| compound | symmetry | system | functional | remark | result | measured |
|---|---|---|---|---|---|---|
| Ti3Pt3Ge2Si | P3m1 | - | PET-OMat-S (machine-learned potential) | - | VRH shear modulus G 59.51 GPa; aggregate Young's modulus Y (VRH) 158.7 GPa; stiffness matrix element C11 251.2 GPa; stiffness matrix element C12 120.1 GPa; stiffness matrix element C13 105.9 GPa; stiffness matrix element C33 264.5 GPa | - |
| WMoTe2Se2 | - | nanosheet | LAK | doubtful: it includes the strain energy of another functional's geometry | mixing enthalpy ΔH_mix with respect to WMoSe4 and WMoTe4 in the same 2D structure 10.85 meV/atom | - |
| Zr2N | P42/mnm | (100) surface, 13.4 Å film | DFT-r2SCAN | - | workfunction 3.4 eV | - |
| RuRh | R-3m | - | DFT-PBEsol | - | atomic volume 13 Å³/atom | - |
| Fe2PCl | P4mm | nanosheet, 1L | rev-vdW-DF2 | - | magnetization M 1.1 μB/atom | - |
| zinc-blende ZnSe(110) slab | - | 8.0 Å thick | DFT-r2SCAN | - | valence band maximum below the vacuum level 6.0 eV | ionisation energy 6.82 eV ((110) face) |
| TaNbAl6(010) slab | C2/m | 7.7 Å thick | DFT-PBE | - | workfunction 4.3 eV | - |
| Au2AlSn | P-6m2 | - | SevenNet-0 (machine-learned potential) | doubtful: it relaxed to a cell whose proportions differ from the given one's by over 8% | heat of formation -0.3 eV/atom | - |